Simulation summary

## C28H16N2 (C2/c, no. 15), at 1.5 GPa
LDA results
calculated energy band gap: 1.33 eV

## TaWRhNi5 (Amm2)
HSE results
calculated energy band gap: 0.00 eV

## SnBaF6 (Fm-3m, no. 225), +1.6% biaxial strain in (111), no Poisson relaxation
LDA results
calculated energy band gap: 5.56 eV

## LaY3Ag4O4 (I4mm), -2% biaxial strain in the (100) plane
optPBE-vdW results
calculated energy band gap: 0.00 eV

## SnGe2C3Si2 (P1, no. 1), biaxially strained by +1.2% in the (001) plane
HSE results
calculated energy band gap: 0.57 eV

## wolframite-type WMgO4 (P2/c, no. 13), uniaxial ε_[010] = -1.5%, ε_⊥ = 0
HSE results
calculated energy band gap: 4.91 eV
experiment: unstrained WMgO4 (wolframite, P2/c): band gap 4.06 eV (direct, optical absorption)

## IrTeBr (R3m, no. 160)
HSE results
calculated energy band gap: 1.79 eV

## In3Sb2As (I4/mmm), +0.8% uniaxial strain along [110]
HSE results
calculated energy band gap: 0.00 eV

## BaEr2CuO5 (Immm)
HSE results
remark: doubtful
calculated energy band gap: 2.20 eV

## InFe6Sb (P4/mmm, no. 123)
HSE12s results
calculated energy band gap: 0.00 eV

## ScMn2Ga5 (I4/mmm), spins alternating (101) planes
GGA-PBEsol results
calculated energy band gap: 0.00 eV

## Al6Cu5 (Immm, no. 71), at the lattice parameters of Pt5Al6
r²SCAN+rVV10 results
calculated energy band gap: 0.00 eV

## IrV4Nb (F-43m, no. 216)
HISS results
calculated energy band gap: 0.00 eV

## Ga2ZnSe4 (Fd-3m, no. 227), uniaxial strain ∥ [110]: -3%
r²SCAN0 results
calculated energy band gap: 2.11 eV
experiment: unstrained Ga2ZnSe4 (phase not stated): band gap 2.2 eV (298 K, approximate value)

## CrMo4 (I4/m, no. 87)
r²SCAN results
calculated energy band gap: 0.00 eV

## Sc4Se4TeS (C2/m, no. 12)
HSE results
calculated energy band gap: 1.93 eV

## Zn4CdSeTe4 (Cm, no. 8)
HSE06@PBE results
calculated energy band gap: 1.08 eV

## PtSi4 (Ccce), at 5 GPa
LDA results
calculated energy band gap: 0.00 eV

## Hg3SSe2 (P3m1, no. 156), uniaxial strain ∥ [0001]: -2%
GAM results
calculated energy band gap: 0.00 eV

## OsMoTa2 (Fm-3m, no. 225), biaxially strained by +1.5% in the (111) plane
AM05 results
calculated energy band gap: 0.00 eV

## C16H6Cl2N4 (P21/c, no. 14)
DSH results
calculated energy band gap: 3.34 eV

## Au3Cu3Pt2 (P2/m, no. 10), P2/m chemical order, 53% hetero-pairs
LDA results
calculated energy band gap: 0.00 eV

## Ce2O2Cl5 (Cmmm, no. 65), biaxially strained by -0.75% in the (010) plane
GGA-PBEsol results
calculated energy band gap: 0.00 eV

## ZnN6 (C2, no. 5), biaxially strained by +1.6% in the (010) plane
BLYP results
calculated energy band gap: 3.65 eV

## Cu11Ru (C2/m, no. 12)
GGA-PBEsol results
calculated energy band gap: 0.00 eV

## CrB-type ZrSi, uniaxial strain ∥ [100]: +1.5%
LDA results
calculated energy band gap: 0.00 eV
experiment: unstrained ZrSi (phase not stated): band gap 0 eV (metallic, no gap)

## Cd3MgSe3Te (Amm2, no. 38), at the lattice parameters of MgZn3Se3Te
HSEsol results
remark: doubtful: a control may not isolate what it is meant to, or may not be quite as described
calculated energy band gap: 1.59 eV

## C6H18Cr2N12 (R-3)
r²SCAN+rVV10 results
calculated energy band gap: 2.88 eV

## ZnNi2Mn (R-3m, no. 166), at the lattice parameters of MnIr2Zn
GGA-PBEsol results
calculated energy band gap: 0.00 eV

## BiZrSrSbO8 (Cm, no. 8)
DD-RSH-CAM results
calculated energy band gap: 3.25 eV

## Ca3V2O8 (C2/m)
r²SCAN results
calculated energy band gap: 3.85 eV
experiment: Ca3V2O8 (R3c): optical gap 3.55 eV (powder, UV-vis diffuse reflectance onset)

## HfZrPt2AlBi (I-4), +1% uniaxial strain along [001]
HSE results
calculated energy band gap: 1.22 eV